[LDA+U] orthorhombic CoMgO2 [Pmc2_1], (001) in-plane biaxial strain of -2.25%: net magnetic moment μ = 0.00 μB per atom
[DFT-r2SCAN] monoclinic VTaO5 [Pm], under 20 GPa pressure: computed direct gap Eg,dir = 1.700 eV
[CHGNet 0.3.0 (machine-learned potential)] hexagonal trirubidium antimonide [P6_3/mmc], (0001) in-plane biaxial strain of -1.2%: volume = 49.4 Å^3/atom
[PET-OMAD-S (machine-learned potential)] KNO3 phase IV [Pnma], +2% biaxial strain in the (001) plane: volume = 16.1 Å^3/atom [measured: unstrained KNO3 (Pnma): volume = 15.96 Å³/atom (298 K, diffraction)]
[DFT-r2SCAN] hexagonal SnInNa2 [P6_3/mmc]: density of states within about 0.2 eV of the Fermi energy = 0.504 states/eV per atom
[TPSS] orthorhombic VTi2WS8 [Cmm2], (001) in-plane biaxial strain of +2.4%: density of states within about 0.4 eV of the Fermi energy = 0.611 states/eV per atom
[DFT-PBEsol] monoclinic GaInCu2O4 [P2/m]: volume = 12.3 Å^3/atom
[DFT-r2SCAN] hexagonal silver aluminium oxide [P6_3/mmc]: volume = 11.0 Å^3/atom [measured: volume = 11.09 Å³/atom (diffraction)]
[DFT-PBE] InGa5N6 [Cm], +2% biaxial strain in the (001) plane: computed band gap = 0.95 eV
[DFT (LDA)] Nb3TaO8 [Cmmm]: volume = 11.5 Å^3/atom
[MEAM (force field)] MnCoFe6 [Pmm2], at 16 GPa: volume = 10.9 Å^3/atom
[MACE-MPA-0 (machine-learned potential)] α-germanium(II) telluride, under biaxial strain of -2.4% in the (0001) plane, other dimensions fixed: strain energy per atom = 9.865 meV per atom, half-trace of the in-plane stress tensor (compression negative) = -2.390 GPa